DFT results

When TiNi (P21/m) is measured, the volume is 13.70 Å³/atom (diffraction). DFT-PBE gives B2 TiNi [Pm-3m] a V/N of 14 Å³/atom.
DFT-PBE gives Zn2Ge2AsP3 [C2] (at 3 GPa) an electron band mass of 0.23 mₑ.
PBE+D3(BJ) gives ordered W0.5Mo0.5S1.5Se0.5 [P3m1, #156] (under biaxial strain of +0.5% in the (0001) plane) an elastic strain energy of 0.676 meV/atom and a direction-averaged in-plane stress σ_ip (positive for tension) of 1.356 GPa.
As measured, unstrained LuAuGe (P63mc) has a = 4.378, c = 7.114 Å (diffraction). DFT-PBE predicts that LuAuGe [P63mc] (+1% uniaxial strain along [0001]) has a lattice constant a of 4.439 Å, a lattice constant c of 7.242 Å, a mass density of 11.95 g/cc, a mean nearest-neighbor separation of 2.750 Å, a d_min(Lu–first shell) of 2.949 Å and a longest center-to-vertex distance in the Lu coordination polyhedron of 3.621 Å.
LAK gives Ga5AlAsSb5 [Cm, #8] (remark: doubtful: it includes the strain energy of another functional's geometry) an enthalpy of formation of -0.3 eV atom⁻¹.
DFT (LDA) predicts that PbP [C2/m, #12] has a V/N of 24 Å³/atom.
DFT-PBE gives AuCu3Sn4 [P2/m, #10] (under biaxial strain of -0.8% in the (001) plane) a lattice constant a of 5.181 Å, a unit-cell parameter b of 4.244 Å, a lattice constant c of 7.435 Å, a mass density of 8.762 g/cc, a mean nearest-neighbor separation of 2.653 Å and a d_min(Au–first shell) of 2.590 Å.
TPSS predicts that W2TiRuO8 [P2/m, #10] has an average DOS within approximately ±0.4 eV of the Fermi level of 0.436 states/eV per atom.
When CdMnTe2 (alloy, F-43m) is measured, the band gap is 2.1 eV (293 K, optical absorption edge). r2SCAN0 predicts that CdMnTe2 [Cm] has a calculated E_g of 3.2 eV.
rev-vdW-DF2 gives Cd2Si2P3I3 [Cm, #8] (at 4 GPa) an average DOS within approximately ±0.2 eV of the Fermi level of 0.351 states/eV per atom.
MACE-MPA-0 (machine-learned potential) predicts that PbSc2ZrO6 [I-42m, #121] (remark: without LO-TO splitting) has a top zone-centre optical mode of 698 cm⁻¹.
DFT-PBE predicts that TaRuC2 [P4/mmm, #123] has a speed of sound (longitudinal, polycrystalline) of 6.276 km/s, an aggregate shear-wave velocity V_S of 3.126 km/s and an elastic Debye temperature θ_D of 473.6 K.
DFT-PBE gives Pb6ZnSe7 [R-3m] (remark: doubtful: it includes the strain energy of another functional's geometry) an enthalpy of formation of -0.5 eV atom⁻¹.
rVV10 gives YPbNI2 [P-6m2, #187] an enthalpy of formation of -0.8 eV atom⁻¹.
DFT-PBEsol gives PtCuAl4 [Cmmm, #65] (at 3 GPa) an average DOS within approximately ±0.2 eV of the Fermi level of 0.327 states/eV per atom.
DFT-PBEsol gives HfZr2TiS8 [P-42m] an enthalpy of formation of -1.3 eV atom⁻¹.
GW (G0W0@PBE) gives HfPtS4 [P2/m] (-3.6% biaxial strain in the (100) plane, other dimensions held) a calculated E_g of 1.2 eV.
When unstrained Ti2Sn (hP6, P63/mmc) is measured, a = 4.65 Å. DFT-PBEsol gives Ti2Sn [P63/mmc] (-0.5% biaxial strain in the (0001) plane) a lattice constant a of 4.668 Å, a lattice constant c of 5.576 Å, a mass density of 6.769 g/cc, a mean nearest-neighbor separation of 2.726 Å, a d_min(Ti–first shell) of 2.695 Å and a longest center-to-vertex distance in the Ti coordination polyhedron of 3.034 Å.
DFT (LDA) predicts that InC [P63mc, #186] (in the unit cell of InN) has an average DOS within approximately ±0.2 eV of the Fermi level of 0.777 states/eV per atom and an average Fermi velocity of 4.389 10⁵ m/s.
DFT (LDA) predicts that Ni2AgSn [Fm-3m, #225] (under biaxial strain of +2.4% in the (110) plane) has a calculated E_g of 0.0 eV.
DFT-PBE predicts that ordered Ga0.75Al0.25N [Cmmm, #65] has a lowest optical-branch frequency at the BZ center (negative for an imaginary mode) of 146.9 cm⁻¹.
In the lab, unstrained AgCl (Fm-3m) shows a smallest direct gap of 5.1 eV (roughly, at an unstated temperature, from the absorption edge). GW (G0W0@PBE) gives rock-salt AgCl [Fm-3m] (+4.5% shear strain between [001] and [110]) a calculated minimum direct band gap of 4.127 eV.
DFT-PBE gives Nb4V2C3 [C2/m, #12] a calculated E_g of 0.0 eV.
DFT-PBE gives CoTiSn [P63/mmc, #194] (under biaxial strain of +0.5% in the (10-10) plane) a calculated E_g of 0.0 eV.